r²SCAN+D3(BJ) gives a nanosheet of Ga3H2P3 in #160 (2 layers thick) a calculated Eg of 0.76 eV.
DFT (LDA) predicts that GeSe2Sn(110) surface in #36 (4.2 Å thin film) has a calculated Eg of 1.51 eV.
HSEsol predicts that HfN8PbSi4 in #1 has a calculated Eg of 1.90 eV.
DFT (LDA) predicts that a (010) slab of MoW (approx. thickness: 9 Å, orientation: {110} (parent cubic basis), substitution: Ru for outermost Mo) has a calculated Eg of 0.00 eV.
DFT (LDA) gives a sheet of tetradymite-type Sb2SeTe2 in R-3m (1 layer) a calculated Eg of 0.61 eV. Measurements on bulk Sb2SeTe2 (R-3m) find a band gap of 0.34 eV (296 K, optical transmission).
DFT (PBEsol) predicts that Ge3SeSn2Te4(010) surface in #8 (6.3 Å thin film) (remark: doubtful: the k-mesh, or the interpolation on it, may be too coarse) has a calculated Eg of 0.36 eV.
HSE06@PBE gives a nanosheet of I2Zn in #137 (3 layers thick) a calculated Eg of 3.50 eV. Experimentally, bulk I2Zn (I41/acd) has a band gap of 4.75 eV.
DFT (PBEsol) gives the (100) surface of HfO2 in Pca21 (5.2 Å film) a calculated Eg of 4.14 eV. As measured, bulk HfO2 (monoclinic, P21/c) has a band gap of 5.7 eV.
PBE+D3(BJ) gives AlGa3C2O2 in Pm a calculated Eg of 0.00 eV.
DFT (r2SCAN) gives SiSn in #44 a calculated Eg of 0.00 eV.
DFT (PBE) gives BaSrHfZrO6 in P2/m a calculated Eg of 3.37 eV.
DFT (r2SCAN) predicts that AlAsBiIn(11-20) surface in #160 (6.7 Å thin film) has a calculated Eg of 0.43 eV.
PBE+D3(BJ) gives a (010) slab of AlGa2NP2 (slab thickness of about 7 Å, surface indexed in the ordered cell) a calculated Eg of 1.74 eV.
DFT (r2SCAN) gives AlAs3In2 in #119 a calculated Eg of 0.79 eV.
HSE06@PBE gives the (100) surface of stishovite (SiO2) in P42/mnm (4.2 Å film) a calculated Eg of 6.51 eV. In experiments on bulk SiO2 (P42/mnm), the optical gap is 8.75 eV (single crystal, 290 K, optical absorption threshold).
DFT (PBE) predicts that the (11-20) surface of PdNiIn3 in P3m1 (4.4 Å film) has a calculated Eg of 0.00 eV.